Crystal & Space group & Case & Theory & Remark & Result & measured \\
\hline
Hf3V2N5 & Immm, no. 71 & in the unit cell of Hf3Zr2N5 & DFT-PBEsol & doubtful & spin polarisation of the electronic states near the Fermi level 29.30 %; maximum site-projected spin moment 1.319 μ_B & - \\
Fe2Co2Ni & R3m, no. 160 & - & DFT-PBEsol & - & spin polarisation of the electronic states near the Fermi level -38.57 %; maximum site-projected spin moment 2.409 μ_B & - \\
ReCuPt4Ga2 & R-3m, no. 166 & - & DFT-PBEsol & - & spin polarisation of the electronic states near the Fermi level 1.32 % & - \\
MgCoTe2 & P-4m2, no. 115 & - & DFT-PBE & not the ground state; doubtful & spin polarisation of the electronic states near the Fermi level -25.15 %; maximum site-projected spin moment 1.169 μ_B & - \\
cubic SrRuO3 & - & 7.5 GPa & LAK & - & spin polarisation of the electronic states near the Fermi level -69.92 %; maximum site-projected spin moment 1.467 μ_B & SrRuO3 (perovskite, Pnma) at ambient pressure: ordered moment = 1.4 μB (for Ru, neutron diffraction) \\
double perovskite Sr2CuWO6 & - & uniaxial strain ∥ [100]: +3% & DFT-PBE & - & spin polarisation of the electronic states near the Fermi level -96.47 %; maximum site-projected spin moment 0.617 μ_B; uniaxial normal stress (compression negative) 3.223 GPa & Sr2CuWO6 (I4/m): ordered moment = 0.57 μB (for Cu, at 3 K, by neutron diffraction, on a powder) \\
MnPd & Pm-3m & - & optB86b-vdW & not the ground state; doubtful & spin polarisation of the electronic states near the Fermi level -44.46 % & - \\
CuNi2O3 & P-3m1, no. 164 & - & DFT-PBE & doubtful & spin polarisation of the electronic states near the Fermi level 84.56 % & - \\
FeCo2CSn & P4/mmm & - & DFT-PBE & - & spin polarisation of the electronic states near the Fermi level 4.89 %; maximum site-projected spin moment 1.274 μ_B & - \\
VNb2TaO8 & P2/m, no. 10 & (100) in-plane biaxial strain of -1.5%, no out-of-plane cell relaxation & DFT-PBE & - & spin polarisation of the electronic states near the Fermi level 33.92 % & - \\
ZrVH4 & C2/m & on the lattice of ZrTiH4 & DFT-PBE & doubtful & spin polarisation of the electronic states near the Fermi level 28.18 % & - \\
TaVO4 & Cmmm, no. 65 & 5 GPa & DFT-PBEsol & - & spin polarisation of the electronic states near the Fermi level 87.03 %; maximum site-projected spin moment 1.637 μ_B & - \\